DFT results

- BaZn2 (Imma, no. 74): r²SCAN cell volume per atom 25.8 Å³/atom
- RbHgF4 (Cmmm): r²SCAN cell volume per atom 18.0 Å³/atom
- BaCdSb2 (Imm2, no. 44): r2SCAN+rVV10 volumetric mass density 6.40 g cm⁻³, E_hull (compound itself excluded from the hull) -13 meV atom⁻¹, atomization energy per atom 3.07 eV atom⁻¹; vs experiment: BaCdSb2 (SrZnBi2 type, I4/mmm): density = 6.56 g/cm³ (single crystal, X-ray density, X-ray diffraction)
- selenious anhydride (SeO2) (Pbcm, no. 57): r2SCAN+rVV10 volumetric mass density 4.40 g cm⁻³, E_hull (compound itself excluded from the hull) 32 meV atom⁻¹, atomization energy per atom 3.52 eV atom⁻¹; vs experiment: SeO2 (selenolite, P42/mbc): density = 4.16 g/cm³ (calculated from X-ray cell)
- Y2Th4O11 (Cm, no. 8): r²SCAN cell volume per atom 15.2 Å³/atom
- Fe7Ti9O24 (P1, no. 1): r2SCAN+U+rVV10 (remark: the magnetic order is undecided) net spin moment 0.00 μB per atom
- TlInO2F2 (F222, no. 22): HSE06 theoretical E_g 1.77 eV
- AgLuS2 (I4_1md, no. 109): r²SCAN ΔE_f -1.49 eV atom⁻¹
- CaMgCo2O6 (C2/c): r²SCAN volumetric mass density 3.86 g cm⁻³, E_hull (compound itself excluded from the hull) 103 meV atom⁻¹, atomization energy per atom 4.90 eV atom⁻¹
- CuFeI4 (I-42m): r2SCAN+rVV10 cell volume per atom 34.3 Å³/atom
- K2Cr3F9 (Cmmm, no. 65): r2SCAN+U volumetric mass density 3.38 g cm⁻³, N(E_F) 0.10 per eV per atom
- In2IrO6 (P4_2/mnm, no. 136): r²SCAN net spin moment 0.00 μB per atom
- Lu2SnTe4 (Pnma): r2SCAN+rVV10 cell volume per atom 32.3 Å³/atom
- ZnMnO(PO4) (C2/c, no. 15): r2SCAN+U volumetric mass density 4.25 g cm⁻³, E_hull (compound itself excluded from the hull) 19 meV atom⁻¹
- Cs2PtAs2 (Cmcm, no. 63): r²SCAN cell volume per atom 33.0 Å³/atom
- cesium hexabromotantalate(V) (CsTaBr6) (R-3, no. 148): PBE ΔE_f -1.20 eV atom⁻¹
- VMo4B14 (P-6m2, no. 187): PBE net spin moment 0.00 μB per atom
- AgMnSnS4 (Imma, no. 74): r²SCAN maximum magnetic moment on an individual atom 3.72 Bohr magnetons, μ_0M 0.00 T, energetic preference for ferromagnetism over the lowest-lying alternative ordering -17 meV per magnetic atom
- RbCd2As4 (I4/mmm, no. 139): the learned potential PET-MAD, at its own relaxed structure and not DFT's MLIP-relaxed volume 29.25 Å³/atom, ML-potential energy of formation for structures optimised with the same potential -0.175 eV atom⁻¹, formation energy with respect to competing phases, with relaxations and energies from the same ML interatomic potential 147 meV atom⁻¹
- iron(III) oxyhydroxide (FeO(OH)) (Pna2_1, no. 33): r²SCAN net spin moment 0.00 μB per atom
- LiNbO3-type nickel titanium trioxide: r2SCAN+U cell volume per atom 10.1 Å³/atom; vs experiment: NiTiO3 (R-3): volume = 10.11 Å³/atom (diffraction)
- ScCoAs (Pnma, no. 62): r²SCAN incompressibility 138 GPa
- La2Mn3O9 (Cmmm, no. 65): r²SCAN ΔE_f -2.62 eV atom⁻¹
- K3Mg2PCl4 (R-3m): G0W0 with the Wannier-Mott model (from r2SCAN) lowest direct exciton energy (G0W0+BSE) 4.06 eV
- Bi3O4Cl (C2/c, no. 15): r²SCAN cell volume per atom 19.1 Å³/atom; vs experiment: volume = 18.66 Å³/atom (293 K, diffraction)
- MoSBr (P-1): HSE06 theoretical direct band gap 1.37 eV
- RaThF6 (R-3c, no. 167): r2SCAN+rVV10 net spin moment 0.00 μB per atom
- Mn3Rh4As (Im-3m, no. 229): r²SCAN volumetric mass density 9.67 g cm⁻³, E_hull (compound itself excluded from the hull) 25 meV atom⁻¹, atomization energy per atom 4.76 eV atom⁻¹, N(E_F) 0.28 per eV per atom
- K2Ag2SnSe4 (P2/c, no. 13): PBE volumetric mass density 4.59 g cm⁻³, E_hull (compound itself excluded from the hull) -3 meV atom⁻¹, atomization energy per atom 2.91 eV atom⁻¹; vs experiment: K2Ag2SnSe4 (monoclinic): density = 4.845 g/cm³ (single crystal, X-ray density)
- LuThO2N (P3m1): HSE06 ΔE_f -2.90 eV atom⁻¹
- Mg2ZnP2 (P3m1): LAK cell volume per atom 19.6 Å³/atom
- TlCaHfF7 (Cmcm): HSE06 cell volume per atom 16.7 Å³/atom